Computed values

Compound	Symmetry	System	observed	Functional	Remark	Result
Ti4Pt3RuSi8	Pm	-	-	PET-OMat-S (machine-learned potential)	-	shear modulus (Hill average) 42.71 GPa; Young's modulus (Hill average) 115.8 GPa
cubic NbN	-	on the lattice of ZrN	unstrained NbN (Fm-3m): shear modulus = 165 GPa (Voigt average of elastic constants measured by neutron scattering), C11 = 608 GPa (295 K, neutron scattering), C12 = 134 GPa (295 K, neutron scattering), C44 = 117 GPa (295 K, neutron scattering), Poisson's ratio = 0.26 (sound velocity); unstrained NbN (cubic, Fm-3m): Young's modulus = 360 GPa (298 K)	PET-OMAD-S (machine-learned potential)	-	shear modulus (Hill average) 90.21 GPa; Young's modulus (Hill average) 232.6 GPa; elastic constant C11 331.0 GPa; elastic constant C12 110.2 GPa; elastic constant C44 78.80 GPa; Poisson's ratio (Hill average) 0.289
GaAl2P3	P3m1	-	-	PBE+D3(BJ)	-	elastic constant C33 168.9 GPa; elastic constant C44 44.39 GPa
NiFe	P4/nmm	started as P4/nmm	-	DFT (PBE)	-	energy of formation -0.02 eV/atom
MgB2Si2	Pnnm	-	-	DFT (PBE)	-	density of states within about 0.2 eV of the Fermi level 0.239 states/eV per atom
Cd2TeSe	P-4m2	-4.5% biaxial strain in the (001) plane, other dimensions held	-	CHGNet 0.3.0 (machine-learned potential)	without LO-TO splitting	top optical phonon 147 cm-1
8H-SiC	-	-1% uniaxial strain along [1-100]	-	DFT (PBE)	-	energy relative to the unstrained cell 1.535 meV/atom; uniaxial stress, positive in tension -4.625 GPa
Ir11Ni2Zn4C6	Pmmm	-	-	DFT (PBE)	-	lattice constant a 2.739 Å; lattice constant b 8.312 Å; lattice constant c 12.37 Å
Tl3VSe4	I-43m	-1.5% biaxial strain in the (001) plane	-	DFT (PBEsol)	-	calculated smallest direct gap 1.454 eV
CsCl-type RhAl	-	-	-	r2SCAN meta-GGA	-	volume 13.2 Å³/atom
In4GaAlP6	Cm	+3% uniaxial strain along [100]	-	DFT (PBE)	-	volume 24.9 Å³/atom
ordered Mg0.5Zn0.5O	P-4m2	+1% biaxial strain in the (001) plane	Mg0.5Zn0.5O (alloy, P63mc): band gap = 4.5 eV (film)	GW (G₀W₀@PBE)	-	calculated band gap 3.56 eV
ScGe	Fm-3m	-	-	DFT-LDA	without LO-TO splitting	top optical phonon 258 cm-1
Si8C7Ge	P3m1	at 2 GPa	-	GFN1-xTB (tight binding)	-	density of states within about 0.4 eV of the Fermi level 0.142 states/eV per atom
Ga6P3As2Sb	P1	-	-	DFT (PBEsol)	doubtful: it relaxed to a cell whose proportions differ from the given one's by over 8%	energy of formation -0.29 eV/atom
Zr3Mo2CrN6	P3m1	-	-	r2SCAN meta-GGA	not the ground state; doubtful: it includes the strain energy of another functional's geometry	energy of formation -0.96 eV/atom
RbWAs2F	P4/mmm	-	-	optB86b-vdW	-	energy of formation -0.51 eV/atom
ordered GaP0.5As0.5	F-43m	-	-	DFT-LDA	-	density 4.908 g/cm³; mean distance to the nearest neighbour 2.362 Å; lattice constant a 10.99 Å
wurtzite MgTe	-	at 2 GPa	-	DFT (PBEsol)	-	change in volume -4.847 %
SrPtSb	P-6m2	on the lattice of BaPtSb	-	DFT (PBEsol)	-	lowest optical phonon at the zone centre (negative if imaginary) 51.40 cm⁻¹
TiZr2Ta5Si4	Cmm2	-	-	DFT (PBEsol)	-	density of states within about 0.4 eV of the Fermi level 0.592 states/eV per atom
ScBAl2N4	P-42m	-	-	DFT (PBEsol)	without LO-TO splitting	top optical phonon 767 cm-1
CoNi3SiGe3	Pm	+2.25% shear strain between [100] and [010]	-	DFT (PBEsol)	-	mean distance to the nearest neighbour 2.301 Å; shortest distance from Co to its first shell of neighbours 2.302 Å; longest distance from Co to its first shell of neighbours 2.793 Å
TiTa	Pmm2	-	-	BLYP	-	density of states within about 0.2 eV of the Fermi level 1.406 states/eV per atom